Relaxed structures from a DFT study of interstitial N in BeO (P63mc)

They can include metastable forms, forms that only their symmetry keeps from distorting, and reference structures, such as a clean host or a free molecule. Many lattices were held, and may come from another functional.

A supercell with the defect (36 Be, 1 N and 36 O atoms, charge -1), relaxed in r2SCAN:
73
Lattice="8.0785 0 0 4.0393 6.9962 0 0 0 8.7474" pbc="T T T"
Be 2.667 1.548 0.007
Be 5.415 1.548 0.007
Be 4.041 3.879 0.007
O 8.08 2.107 1.083
O 6.697 3.955 1.645
O 9.464 3.955 1.645
O 5.429 6.144 1.641
O 10.732 6.144 1.641
O 2.691 1.536 1.662
O 5.392 1.536 1.662
O 4.041 3.861 1.651
O 8.08 6.227 1.658
Be 8.077 3.257 2.099
Be 4.038 0.788 2.192
N 8.079 1.205 2.162
Be 2.678 3.105 2.179
Be 5.397 3.105 2.179
Be 4.038 5.439 2.175
Be 6.733 5.442 2.194
Be 9.421 5.442 2.194
Be 1.45 0.636 2.28
Be 6.626 0.636 2.28
O 4.038 0.779 3.847
Be 8.08 1.549 3.793
O 2.692 3.1 3.832
O 5.383 3.1 3.832
O 8.077 3.182 3.812
O 4.038 5.436 3.839
O 6.736 5.439 3.845
O 9.418 5.439 3.845
O 1.443 0.707 3.945
O 6.632 0.707 3.945
Be 2.709 1.544 4.408
Be 5.373 1.544 4.408
Be 4.041 3.878 4.365
Be 6.731 3.886 4.356
Be 9.429 3.886 4.356
Be 5.396 6.191 4.416
Be 8.08 6.217 4.377
Be 10.764 6.191 4.416
O 2.713 1.563 6.043
O 5.369 1.563 6.043
O 4.041 3.881 6.025
O 6.707 3.9 5.982
O 9.453 3.9 5.982
O 5.382 6.191 6.043
O 8.08 6.223 6.028
O 10.779 6.191 6.043
O 8.08 1.56 6.129
Be 8.077 3.131 6.45
Be 1.333 0.781 6.515
Be 6.743 0.781 6.515
Be 4.038 0.786 6.584
Be 2.688 3.112 6.556
Be 5.387 3.112 6.556
Be 4.038 5.434 6.576
Be 6.73 5.441 6.559
Be 9.425 5.441 6.559
O 8.077 3.28 8.029
O 1.368 0.758 8.173
O 4.038 0.791 8.228
O 6.707 0.758 8.173
O 2.683 3.115 8.212
O 5.392 3.115 8.212
O 4.038 5.436 8.223
O 6.728 5.469 8.2
O 9.426 5.469 8.2
Be 8.08 1.636 8.407
Be 6.744 3.912 8.715
Be 9.416 3.912 8.715
Be 5.389 6.227 8.746
Be 8.08 6.23 8.745
Be 10.771 6.227 8.746

A supercell with the defect (96 Be, 1 N and 96 O atoms, charge -1), relaxed in r2SCAN:
193
Lattice="10.7714 0 0 5.3857 9.3283 0 0 0 13.1211" pbc="T T T"
Be 2.663 1.556 0.009
Be 5.385 1.558 0.001
Be 8.108 1.556 0.009
Be 4.033 3.886 0.002
Be 6.738 3.886 0.002
Be 5.385 6.218 0.006
Be 6.732 8.552 0.003
Be 9.421 8.561 0.001
Be 12.121 8.561 0.001
Be 14.81 8.552 0.003
O 10.773 2.131 1.152
O 9.373 3.999 1.634
O 12.169 4 1.634
O 8.078 6.216 1.647
O 10.771 6.246 1.65
O 13.465 6.216 1.647
O 6.794 8.442 1.641
O 14.749 8.442 1.642
O 2.69 1.537 1.66
O 8.081 1.537 1.66
O 5.385 1.554 1.652
O 4.04 3.875 1.651
O 6.731 3.875 1.651
O 5.386 6.195 1.654
O 9.431 8.552 1.656
O 12.111 8.552 1.656
Be 10.772 3.329 2.106
Be 4.045 0.781 2.194
Be 6.727 0.781 2.194
N 10.771 1.153 2.165
Be 2.674 3.108 2.184
Be 5.386 3.106 2.187
Be 8.098 3.108 2.184
Be 4.037 5.433 2.184
Be 6.735 5.433 2.184
Be 9.408 5.485 2.192
Be 12.135 5.485 2.192
Be 8.101 7.733 2.195
Be 13.442 7.733 2.196
Be 5.386 7.767 2.184
Be 10.771 7.786 2.191
Be 1.462 0.612 2.285
Be 9.308 0.612 2.285
O 4.059 0.772 3.848
O 6.713 0.772 3.848
Be 10.771 1.523 3.791
O 2.689 3.098 3.84
O 5.386 3.105 3.84
O 8.083 3.098 3.84
O 10.772 3.175 3.785
O 4.037 5.432 3.839
O 6.735 5.432 3.839
O 9.425 5.449 3.846
O 12.119 5.449 3.847
O 5.386 7.764 3.849
O 10.772 7.772 3.845
O 1.464 0.688 3.948
O 9.308 0.688 3.948
O 8.097 7.742 3.855
O 13.446 7.742 3.855
Be 2.71 1.538 4.414
Be 5.385 1.548 4.379
Be 8.061 1.538 4.415
Be 4.034 3.878 4.37
Be 6.737 3.878 4.37
Be 9.433 3.877 4.37
Be 12.11 3.877 4.37
Be 5.386 6.211 4.371
Be 8.084 6.206 4.383
Be 10.771 6.218 4.375
Be 13.459 6.206 4.383
Be 6.747 8.516 4.428
Be 9.426 8.545 4.38
Be 12.116 8.545 4.38
Be 14.795 8.516 4.428
O 5.385 1.552 6.035
O 4.041 3.883 6.024
O 6.73 3.883 6.024
O 9.423 3.883 6.021
O 12.119 3.883 6.021
O 5.385 6.205 6.028
O 8.078 6.209 6.033
O 10.771 6.219 6.026
O 13.464 6.209 6.033
O 9.425 8.547 6.034
O 12.117 8.547 6.035
O 10.771 1.548 6.116
O 2.711 1.557 6.054
O 8.06 1.557 6.054
O 6.733 8.518 6.064
O 14.809 8.518 6.064
Be 1.318 0.787 6.541
Be 9.454 0.787 6.541
Be 10.772 3.066 6.538
Be 4.04 0.776 6.571
Be 6.732 0.776 6.571
Be 2.692 3.105 6.557
Be 5.386 3.106 6.559
Be 8.08 3.105 6.557
Be 4.04 5.435 6.559
Be 6.732 5.434 6.559
Be 9.428 5.433 6.552
Be 12.116 5.433 6.552
Be 5.386 7.76 6.578
Be 8.08 7.766 6.572
Be 10.771 7.772 6.561
Be 13.463 7.766 6.573
O 1.358 0.77 8.227
O 4.046 0.776 8.221
O 6.726 0.776 8.221
O 9.414 0.77 8.227
O 2.699 3.113 8.206
O 5.386 3.11 8.214
O 8.073 3.113 8.206
O 10.772 3.125 8.218
O 4.041 5.44 8.214
O 6.731 5.44 8.214
O 9.424 5.451 8.2
O 12.119 5.451 8.2
O 5.386 7.765 8.225
O 8.085 7.771 8.22
O 10.772 7.777 8.214
O 13.458 7.771 8.22
Be 2.692 1.554 8.738
Be 8.079 1.554 8.738
Be 10.771 1.554 8.715
Be 4.039 3.886 8.745
Be 6.732 3.886 8.745
Be 9.419 3.895 8.719
Be 12.124 3.895 8.719
Be 8.078 6.22 8.743
Be 10.771 6.222 8.736
Be 13.464 6.22 8.743
Be 6.734 8.551 8.743
Be 9.426 8.553 8.75
Be 14.809 8.551 8.743
Be 5.385 1.555 8.752
Be 5.385 6.217 8.752
Be 12.116 8.553 8.75
O 2.699 1.563 10.39
O 5.385 1.56 10.405
O 8.072 1.563 10.39
O 10.771 1.566 10.38
O 4.043 3.891 10.399
O 6.728 3.891 10.399
O 9.399 3.914 10.351
O 12.143 3.914 10.351
O 5.385 6.218 10.403
O 8.072 6.227 10.392
O 10.771 6.23 10.387
O 13.47 6.227 10.392
O 6.731 8.547 10.391
O 14.811 8.547 10.391
O 9.425 8.558 10.4
O 12.117 8.558 10.4
Be 10.772 3.17 10.831
Be 1.356 0.775 10.902
Be 4.037 0.786 10.939
Be 6.735 0.786 10.939
Be 9.416 0.775 10.902
Be 2.691 3.117 10.922
Be 5.386 3.114 10.937
Be 8.081 3.117 10.922
Be 4.04 5.445 10.935
Be 6.732 5.445 10.935
Be 9.421 5.457 10.918
Be 12.123 5.457 10.918
Be 5.386 7.777 10.935
Be 8.078 7.78 10.931
Be 10.772 7.784 10.933
Be 13.466 7.78 10.931
O 10.772 3.254 12.402
O 1.351 0.771 12.539
O 9.421 0.771 12.54
O 4.035 0.787 12.589
O 6.737 0.787 12.589
O 2.685 3.117 12.578
O 5.386 3.114 12.586
O 8.087 3.116 12.578
O 4.038 5.444 12.585
O 6.734 5.444 12.585
O 9.418 5.481 12.564
O 12.125 5.481 12.564
O 5.386 7.772 12.587
O 8.083 7.782 12.574
O 10.772 7.793 12.582
O 13.461 7.782 12.574
Be 10.771 1.652 12.861
Be 9.427 3.923 13.085
Be 12.115 3.924 13.085
Be 8.078 6.232 13.117
Be 10.771 6.24 13.113
Be 13.465 6.232 13.117

A supercell with the defect (36 Be, 1 N and 36 O atoms, charge -1), relaxed in HSE06 with r2SCAN's correction to the forces for the k-mesh:
73
Lattice="8.0527 0 0 4.0263 6.9738 0 0 0 8.7199" pbc="T T T"
Be 2.659 1.544 0.007
Be 5.397 1.544 0.007
Be 4.028 3.867 0.007
O 8.054 2.096 1.079
O 4.028 3.849 1.647
O 6.675 3.942 1.639
O 9.433 3.941 1.64
O 5.411 6.124 1.637
O 10.698 6.124 1.637
O 2.682 1.531 1.657
O 5.374 1.531 1.657
O 8.054 6.206 1.653
N 8.053 1.208 2.146
Be 8.051 3.246 2.094
Be 4.025 0.785 2.185
Be 2.67 3.094 2.172
Be 5.379 3.094 2.172
Be 4.025 5.421 2.168
Be 6.713 5.425 2.188
Be 9.39 5.425 2.188
Be 1.448 0.632 2.277
Be 6.603 0.632 2.277
O 4.025 0.776 3.835
Be 8.054 1.543 3.773
O 2.683 3.09 3.82
O 5.366 3.09 3.82
O 8.051 3.172 3.799
O 4.025 5.417 3.827
O 6.714 5.423 3.833
O 9.388 5.423 3.833
O 1.436 0.706 3.93
O 6.613 0.706 3.93
Be 6.708 3.873 4.342
Be 9.399 3.873 4.342
Be 2.7 1.541 4.394
Be 5.355 1.541 4.394
Be 4.028 3.865 4.352
Be 5.377 6.17 4.402
Be 8.054 6.198 4.364
Be 10.731 6.17 4.402
O 2.704 1.557 6.023
O 5.352 1.558 6.023
O 4.028 3.868 6.006
O 6.686 3.888 5.963
O 9.423 3.888 5.963
O 5.365 6.172 6.024
O 8.055 6.203 6.01
O 10.744 6.172 6.024
O 8.055 1.555 6.112
Be 8.051 3.122 6.428
Be 1.33 0.778 6.497
Be 6.72 0.778 6.497
Be 2.679 3.102 6.537
Be 5.371 3.102 6.537
Be 6.708 5.423 6.539
Be 9.394 5.423 6.539
Be 4.025 0.783 6.563
Be 4.025 5.416 6.556
O 8.051 3.27 8.003
O 1.365 0.756 8.146
O 6.685 0.756 8.146
O 4.025 0.788 8.203
O 2.675 3.105 8.186
O 5.374 3.105 8.186
O 4.025 5.419 8.198
O 6.707 5.451 8.175
O 9.395 5.451 8.175
Be 8.054 1.636 8.371
Be 6.723 3.899 8.69
Be 9.385 3.898 8.69
Be 5.371 6.207 8.719
Be 8.054 6.21 8.718
Be 10.737 6.207 8.718

A supercell with the defect (36 Be, 1 N and 36 O atoms, charge -1), relaxed in PBEsol with r2SCAN's correction to the forces for the k-mesh:
73
Lattice="8.0834 0 0 4.0417 7.0004 0 0 0 8.7516" pbc="T T T"
Be 2.668 1.548 0.006
Be 5.419 1.548 0.006
Be 4.043 3.88 0.008
Be 8.085 6.23 0
O 8.083 2.104 1.055
O 5.428 6.153 1.642
O 10.742 6.153 1.642
O 2.693 1.537 1.662
O 5.396 1.537 1.662
O 4.043 3.865 1.654
O 6.702 3.951 1.651
O 9.468 3.95 1.651
O 8.085 6.229 1.659
Be 8.082 3.233 2.115
Be 4.041 0.787 2.192
N 8.085 1.238 2.16
Be 2.68 3.106 2.181
Be 5.4 3.106 2.181
Be 4.04 5.444 2.176
Be 6.739 5.446 2.197
Be 9.425 5.445 2.197
Be 1.452 0.642 2.287
Be 6.63 0.642 2.287
O 4.04 0.78 3.848
Be 8.085 1.56 3.815
O 2.694 3.102 3.834
O 5.385 3.103 3.834
O 8.081 3.195 3.834
O 4.04 5.439 3.841
O 6.738 5.448 3.847
O 9.425 5.447 3.847
O 1.439 0.711 3.946
O 6.641 0.712 3.946
Be 2.713 1.549 4.409
Be 5.374 1.549 4.409
Be 4.043 3.88 4.369
Be 6.73 3.894 4.361
Be 9.439 3.894 4.36
Be 5.397 6.193 4.417
Be 8.085 6.222 4.381
Be 10.773 6.193 4.417
O 2.716 1.563 6.044
O 5.371 1.564 6.044
O 4.043 3.882 6.029
O 6.707 3.904 5.986
O 9.463 3.904 5.986
O 5.386 6.193 6.045
O 8.085 6.225 6.033
O 10.785 6.193 6.045
O 8.086 1.56 6.12
Be 8.082 3.138 6.441
Be 1.339 0.778 6.513
Be 6.741 0.777 6.513
Be 4.04 0.784 6.588
Be 2.69 3.114 6.563
Be 5.39 3.114 6.563
Be 4.04 5.436 6.58
Be 6.734 5.443 6.567
Be 9.43 5.443 6.567
O 8.081 3.283 8.022
O 1.372 0.753 8.167
O 4.04 0.79 8.233
O 6.707 0.753 8.166
O 2.685 3.115 8.218
O 5.394 3.115 8.218
O 4.04 5.437 8.228
O 6.732 5.468 8.208
O 9.431 5.468 8.208
Be 8.085 1.633 8.376
Be 6.752 3.906 8.727
Be 9.418 3.906 8.727
Be 5.392 6.229 8.749
Be 10.778 6.229 8.749
